With vdW-DF3-opt1, we obtain for tetragonal HfZrRu₂Sb₂ (P4̄m2, no. 115) (ε_[110] = +2.4%, uniaxial) a D(E) averaged from about 0.2 eV below to about 0.2 eV above EF of 1.320 states/eV per atom, a strain energy per atom of 5.091 meV/atom and a uniaxial tensile stress (negative in compression) of 3.377 GPa.
With optB88-vdW, we obtain for Cu2GeTe3 (Imm2) a D(E) averaged from about 0.2 eV below to about 0.2 eV above EF of 0.184 states/eV per atom.
Calculations on tetragonal ordered InZr₀.₅Ti₀.₅ (P4mm, no. 99) with r2SCAN yield a D(E) averaged from about 0.2 eV below to about 0.2 eV above EF of 0.828 states/eV per atom, an average vF of 3.183 10⁵ m/s, an unscreened plasma energy averaged over polarisation directions of 3.908 eV, a Drude ħω_p (ab-plane component) of 4.099 eV, an ωp ∥ c of 3.494 eV and a ⟨ρλ⟩ (orientational average) of 13.71 10⁻¹⁶ Ω m².
With PBEsol, we obtain for tetragonal BaPtN (P4₂/mmc, no. 131) a D(E) averaged from about 0.2 eV below to about 0.2 eV above EF of 0.282 states/eV per atom, a Hill shear modulus of 45.32 GPa, a VRH-averaged elastic modulus E of 118.7 GPa, a single-crystal elastic constant C11 of 270.9 GPa, a single-crystal elastic constant C12 of 57.71 GPa and a single-crystal elastic constant C13 of 53.82 GPa.
With LDA+SOC, we obtain for hexagonal Sc₃AuIn₂Al₃ (P6̄2m, no. 189) a D(E) averaged from about 0.2 eV below to about 0.2 eV above EF of 0.458 states/eV per atom.
Calculations on orthorhombic SnSe (stannous selenide) (Fmm2, no. 42) with LDA yield a D(E) averaged from about 0.2 eV below to about 0.2 eV above EF of 0.056 states/eV per atom.
Calculations on tetragonal ZrRuAuZn (I4̄m2, no. 119) with HSEsol yield a D(E) averaged from about 0.2 eV below to about 0.2 eV above EF of 0.298 states/eV per atom and an average vF of 7.517 10⁵ m/s.
With HISS, we obtain for orthorhombic Ta₃W₂Mo (Cmm2, no. 35) a D(E) averaged from about 0.2 eV below to about 0.2 eV above EF of 0.598 states/eV per atom.
Calculations on 3R-tantalum(IV) selenide with HISS yield a D(E) averaged from about 0.2 eV below to about 0.2 eV above EF of 0.629 states/eV per atom and an average vF of 3.373 10⁵ m/s.
With HSE12, we obtain for cubic Sc₂RuPd (Fm3̄m, no. 225) a D(E) averaged from about 0.2 eV below to about 0.2 eV above EF of 0.227 states/eV per atom and an average vF of 6.292 10⁵ m/s.
Calculations on tetragonal MgHfZn (P4/nmm, no. 129) with HSE06 yield a D(E) averaged from about 0.2 eV below to about 0.2 eV above EF of 0.460 states/eV per atom, a Hill shear modulus of 45.38 GPa, a VRH-averaged elastic modulus E of 111.3 GPa, a single-crystal elastic constant C11 of 120.7 GPa, a single-crystal elastic constant C12 of 29.10 GPa and a single-crystal elastic constant C13 of 56.55 GPa.
With r2SCAN, we obtain for rhombohedral BaPdZn₂ (R3̄m, no. 166) (at the lattice parameters of BaCuZn₂) a D(E) averaged from about 0.2 eV below to about 0.2 eV above EF of 0.606 states/eV per atom, an average vF of 4.922 10⁵ m/s, an unscreened plasma energy averaged over polarisation directions of 4.822 eV, a Drude ħω_p (ab-plane component) of 5.543 eV, an ωp ∥ c of 2.878 eV and a ⟨ρλ⟩ (orientational average) of 14.39 10⁻¹⁶ Ω m².
Calculations on tetragonal Au₂CuSbSe₄ (I4̄2m, no. 121) (pressurized to 2 GPa) with AM05 yield a D(E) averaged from about 0.2 eV below to about 0.2 eV above EF of 0.448 states/eV per atom.
With PBEsol, we obtain for Zr2Nb2CN (P3m1) a D(E) averaged from about 0.2 eV below to about 0.2 eV above EF of 0.671 states/eV per atom, a Hill shear modulus of 60.38 GPa, a VRH-averaged elastic modulus E of 163.4 GPa, a single-crystal elastic constant C11 of 345.3 GPa, a single-crystal elastic constant C12 of 116.7 GPa and a single-crystal elastic constant C13 of 104.9 GPa.
With vdW-DF3-opt2, we obtain for hexagonal Zr₄RuAlC₂ (P6̄m2, no. 187) a D(E) averaged from about 0.2 eV below to about 0.2 eV above EF of 0.621 states/eV per atom.
With LDA, we obtain for trigonal TiMnTe₄ (P3̄m1, no. 164) a D(E) averaged from about 0.2 eV below to about 0.2 eV above EF of 0.664 states/eV per atom, a spin polarization around the Fermi energy of -24.42 % and a maximum site-projected spin moment of 2.844 μB.
With r2SCAN, we obtain for Hf2NS (P63/mmc) a D(E) averaged from about 0.2 eV below to about 0.2 eV above EF of 0.387 states/eV per atom.
Calculations on cubic Ni₇Ge (Fm3̄m, no. 225) ((001)-plane biaxial strain: +2.4%) with r²SCAN+rVV10 yield a D(E) averaged from about 0.2 eV below to about 0.2 eV above EF of 0.897 states/eV per atom, a spin polarization around the Fermi energy of -61.26 %, a maximum site-projected spin moment of 0.848 μB, a strain energy per atom of 9.696 meV/atom and a mean in-plane normal stress in the tension-positive convention of 5.678 GPa.
Calculations on Mg2GaAl2 (P2/m) with HSE06 yield a D(E) averaged from about 0.2 eV below to about 0.2 eV above EF of 0.326 states/eV per atom.
With PBEsol, we obtain for cubic NbTa₂Mo (F4̄3m, no. 216) (at the lattice parameters of NbW₂Mo) a D(E) averaged from about 0.2 eV below to about 0.2 eV above EF of 0.972 states/eV per atom, an unscreened plasma energy averaged over polarisation directions of 9.035 eV and a ⟨ρλ⟩ (orientational average) of 4.715 10⁻¹⁶ Ω m².
Calculations on rocksalt zirconium(III) nitride (Fm3̄m, no. 225) ((111)-plane biaxial strain: -1.5%) with r²SCAN+D3(BJ) yield a D(E) averaged from about 0.2 eV below to about 0.2 eV above EF of 0.312 states/eV per atom, an average vF of 10.48 10⁵ m/s, an unscreened plasma energy averaged over polarisation directions of 8.899 eV, a Drude ħω_p (ab-plane component) of 8.911 eV, an ωp ∥ c of 8.876 eV and a ⟨ρλ⟩ (orientational average) of 6.824 10⁻¹⁶ Ω m². Experiment gives ZrN (Fm-3m) a plasma energy of 8.08 eV (film, Drude-Lorentz fit to a published dielectric function), a plasma energy of 8.07 eV (at room temperature, by spectroscopic ellipsometry, on an epitaxial film) and a plasma energy of 7.66 eV (film, 295 K, Drude-Lorentz fit to published optical spectra).
Calculations on hexagonal GaAs (gallium monoarsenide) (P6₃/mmc, no. 194) (at the lattice parameters of AlAs) with LDA yield a D(E) averaged from about 0.2 eV below to about 0.2 eV above EF of 0.406 states/eV per atom and an average vF of 8.226 10⁵ m/s.
With rVV10, we obtain for monoclinic V₃IrRh₂ (C2/m, no. 12) a D(E) averaged from about 0.2 eV below to about 0.2 eV above EF of 1.099 states/eV per atom.
Calculations on cubic NbFeCoSi (F4̄3m, no. 216) with vdW-DF-cx yield a D(E) averaged from about 0.2 eV below to about 0.2 eV above EF of 0.327 states/eV per atom, an average vF of 2.489 10⁵ m/s, a spin polarization around the Fermi energy of 85.60 % and a maximum site-projected spin moment of 1.095 μB.